{"compound": "Ta2Co", "space_group": "I4/mcm", "system": "-1% biaxial strain in the (001) plane", "expt.": "unstrained Ta2Co (I4/mcm): a = 6.116, c = 4.969 Å (diffraction)", "method": "r2SCAN", "cell parameter a [Å]": 6.018, "lattice parameter c [Å]": 5.004, "density [g/cm3]": 15.42, "mean nearest-neighbor separation [Å]": 2.554, "shortest center-to-vertex distance in the Co coordination polyhedron [Å]": 2.502, "maximum distance from Co to its first-shell neighbors [Å]": 2.581}
{"compound": "BGa3P4", "space_group": "R3m", "system": "uniaxial strain ε = -1% along [0001]", "method": "r2SCAN", "cell parameter a [Å]": 3.713, "lattice parameter c [Å]": 36.18, "density [g/cm3]": 3.966, "mean nearest-neighbor separation [Å]": 2.205, "shortest center-to-vertex distance in the Ga coordination polyhedron [Å]": 2.302, "maximum distance from Ga to its first-shell neighbors [Å]": 2.336}
{"compound": "SiGeO4", "space_group": "P1", "system": "-0.5% biaxial strain in the (100) plane", "method": "r2SCAN", "cell parameter a [Å]": 4.899, "unit-cell edge length b [Å]": 7.355, "lattice parameter c [Å]": 7.396, "density [g/cm3]": 3.541, "mean nearest-neighbor separation [Å]": 1.651, "shortest center-to-vertex distance in the Ge coordination polyhedron [Å]": 1.728}
{"compound": "CdMg2SSe2", "space_group": "Imm2", "method": "HSE06", "cell parameter a [Å]": 4.197, "unit-cell edge length b [Å]": 12.55, "lattice parameter c [Å]": 5.916, "density [g/cm3]": 3.743, "mean nearest-neighbor separation [Å]": 2.509, "average nearest-neighbor distance around Mg (CN = 4) [Å]": 2.543}
{"compound": "MgZnTe2", "space_group": "P-4m2", "system": "-1.2% uniaxial strain along [001]", "method": "r2SCAN", "cell parameter a [Å]": 4.451, "lattice parameter c [Å]": 6.261, "density [g/cm3]": 4.617, "mean nearest-neighbor separation [Å]": 2.696, "shortest center-to-vertex distance in the Te coordination polyhedron [Å]": 2.670, "maximum distance from Te to its first-shell neighbors [Å]": 2.773}
{"compound": "AlAs4In4Sb", "space_group": "R3m", "method": "r2SCAN", "cell parameter a [Å]": 4.332, "lattice parameter c [Å]": 52.89, "density [g/cm3]": 5.261, "mean nearest-neighbor separation [Å]": 2.608}
{"compound": "N6Zn", "space_group": "P2_1/c", "system": "uniaxial strain ε = -1.5% along [010]", "expt.": "N6Zn (P21/c): a = 3.459, b = 16.261 Å (experimental cell quoted from ICSD 430428, on the paper's own axes)", "method": "r2SCAN+D3(BJ)", "cell parameter a [Å]": 3.445, "unit-cell edge length b [Å]": 15.86, "lattice parameter c [Å]": 7.380, "density [g/cm3]": 2.647, "mean nearest-neighbor separation [Å]": 1.278, "shortest center-to-vertex distance in the Zn coordination polyhedron [Å]": 1.977}
{"compound": "Al2Ga3N4P", "space_group": "Cm", "system": "ε_biax = -2% in the (010) plane", "method": "r2SCAN", "cell parameter a [Å]": 10.64, "unit-cell edge length b [Å]": 3.323, "lattice parameter c [Å]": 7.885, "density [g/cm3]": 4.830, "mean nearest-neighbor separation [Å]": 1.945, "shortest center-to-vertex distance in the P coordination polyhedron [Å]": 2.224}